[PBE+rVV10L] wurtzite ZnO (remark: doubtful: it includes the strain energy of another functional's geometry): heat of formation = -1.47 eV/atom; vs expt.: formation enthalpy -350.46 kJ/mol, or -1.8161 eV/atom (single crystal, 298.15 K, calorimetry)
[DFT (PBEsol)] monoclinic Ga2In2AsSb3 in #8: heat of formation = -0.12 eV/atom
[PET-OMat-S+D3(BJ) (machine-learned potential)] monoclinic WMoS2Se2 in #6, two-dimensional crystal, layer number N = 1: heat of formation = -0.69 eV/atom
[PBE+D3(BJ)] Hf2TiS6 in C2/m, sheet, 1 layer: heat of formation = -1.49 eV/atom
[PET-OMAD-S (machine-learned potential)] ScCuSi in P-62m: heat of formation = -0.73 eV/atom
[revTPSS] monoclinic ordered Hf0.5Ti0.5O2 in #11 (remark: doubtful: it includes the strain energy of another functional's geometry): heat of formation = -3.23 eV/atom; vs expt.: HfTiO4 (orthorhombic alpha-PbO2 type, disordered, Pbcn): formation enthalpy -2034 kJ/mol (powder, 298 K, oxide-melt solution calorimetry with tabulated oxide enthalpies)
[DFT (r2SCAN)] orthorhombic NiGe: heat of formation = -0.26 eV/atom
[DFT (PBEsol)] orthorhombic PbAl2O4 in #40: heat of formation = -2.54 eV/atom
[DFT (PBE)] rhombohedral VNiF in #160: heat of formation = -0.99 eV/atom
[optB88-vdW] monoclinic ordered Sc0.875In0.125N in #12 (remark: doubtful: it includes the strain energy of another functional's geometry): heat of formation = -1.88 eV/atom
[DFT (PBEsol)] CeCu2SiGe in I4mm (remark: doubtful: it includes the strain energy of another functional's geometry): heat of formation = -0.55 eV/atom
[SevenNet-l3i5 (machine-learned potential)] orthorhombic In3PAs2 in #25: heat of formation = -0.24 eV/atom
[PET-OMat-S (machine-learned potential)] ScTi3N4 in R-3m: heat of formation = -1.83 eV/atom
[MACE-MPA-0 (machine-learned potential)] trigonal AgIn2 in #164: heat of formation = 0.01 eV/atom
[r2SCAN+SOC] hexagonal ThCu2 in #191 (remark: doubtful: it includes the strain energy of another functional's geometry): heat of formation = -0.20 eV/atom
[DFT (r2SCAN)] Tl2As2TiS6 in P-3 (remark: doubtful: it includes the strain energy of another functional's geometry): heat of formation = -0.65 eV/atom